DFT results

Q: What does DFT (PBEsol) give for Mn2CoNiSi2 (P-6m2) (1 + 1 superlattice)?
A: The volume is 11.0 Å³/atom.

Q: What does DFT (PBE) give for InGaPAs (Pm) (2 + 2 superlattice)?
A: The volume is 25.0 Å³/atom.

Task: estimate the DFT (PBE) result for TaVNb2As2P2 (Pmn21) (2 + 2 superlattice).
Answer: volume 16.4 Å³/atom

Task: estimate the DFT (PBEsol) result for CaLa (P4/mmm) (1 + 1 superlattice).
Answer: volume 37.0 Å³/atom

Task: estimate the MACE-MPA-0 (machine-learned potential) result for Cu2ScAlO4 (P-6m2) (2 + 2 superlattice).
Answer: volume 11.7 Å³/atom

Q: What does PET-OMAD-S (machine-learned potential) give for InBN2 (P3m1)?
A: The volume is 10.5 Å³/atom.

Task: estimate the DFT (PBE) result for TiAu (P-6m2) (3 + 3 superlattice).
Answer: volume 17.7 Å³/atom
Experiment gives TiAu (Pm-3m) a volume of 17.23 Å³/atom (diffraction).

Task: estimate the DFT (PBE) result for wurtzite AlP.
Answer: volume 20.9 Å³/atom